LaSeO$_3$F (space group P2$_1$/m) / SevenNet-l3i5+D3(BJ) (machine-learned potential) / bulk modulus B 39 GPa
ordered Zn$_{0.2}$Cd$_{0.8}$Se$_{0.8}$S$_{0.2}$ (space group I-4) / PET-MAD-S 1.6 (machine-learned potential) / bulk modulus B 53 GPa
FeBi$_2$F$_8$ (space group C2/m) / GGA-PBEsol / bulk modulus B 74 GPa
Y$_3$RhGa$_3$Si$_2$ (space group P-62m) / PET-OMat-S (machine-learned potential) / bulk modulus B 91 GPa
FePt$_4$Pd$_4$ (space group I4/mmm) / PET-OMat-S (machine-learned potential) / bulk modulus B 155 GPa
RbCaVI5Cl (space group P1) / PET-OMat-S (machine-learned potential) / bulk modulus B 9 GPa
K$_3$ScTa$_2$O$_9$ (space group P-3m1) / HSE12s / bulk modulus B 158 GPa
TiTcPtAl (space group F-43m) / GGA-PBEsol / bulk modulus B 224 GPa
HfTi3C2N2 (space group P4mm) / SevenNet-l3i5 (machine-learned potential) / bulk modulus B 257 GPa
Hf3ZrNi4Au2 (space group Amm2) / PET-OMat-S (machine-learned potential) / bulk modulus B 160 GPa
Ta$_2$Nb$_7$ (space group C2/m) / GGA-PBEsol / bulk modulus B 188 GPa
helvite (Be$_3$Mn$_4$Si$_3$O$_{12}$S) / GGA-PBEsol (remark: not the ground state) / bulk modulus B 123 GPa [observed: bulk modulus = 111 GPa (helvite, single crystal, single-crystal compression)]
Sr2SnO4 (space group Fddd) / MACE-MPA-0 (machine-learned potential) / bulk modulus B 70 GPa [observed: Sr2SnO4 (I4/mmm): bulk modulus = 122 GPa (powder, synchrotron XRD in a diamond anvil cell)]
magnesium orthogermanate (Mg$_2$GeO$_4$) (space group Imma) / GGA-PBEsol / bulk modulus B 154 GPa [observed: Mg2GeO4 (Pnma): bulk modulus = 120 GPa (Brillouin spectroscopy)]
Al$_2$S$_2$Se (space group I4$_1$md) / GGA-PBEsol / bulk modulus B 29 GPa
Bi$_2$SbTe (space group R-3m) / GGA-PBEsol / bulk modulus B 55 GPa
Au$_3$Cu$_2$ (space group I4/mmm) / GGA-PBEsol / bulk modulus B 172 GPa
CaCuAl (space group Pnma) / PET-OMat-S (machine-learned potential) / bulk modulus B 57 GPa
SrMgCu$_2$Zn$_2$ (space group P-3m1) / SevenNet-0 (machine-learned potential) / bulk modulus B 48 GPa
CaZn$_2$Al$_2$ (space group I4/mmm) / r²SCAN / bulk modulus B 69 GPa
TiRuIrSn (space group Imm2) / r²SCAN / bulk modulus B 228 GPa
Pd$_2$PtNi$_5$ (space group Cmmm) / MACE-MPA-0 (machine-learned potential) / bulk modulus B 195 GPa
Ca$_3$PdGa$_3$Ge$_2$ (space group P-62m) / GGA-PBEsol / bulk modulus B 67 GPa
Cd8Zn2S2Te5Se3 (space group C2) / PET-MAD-S 1.6 (machine-learned potential) / bulk modulus B 46 GPa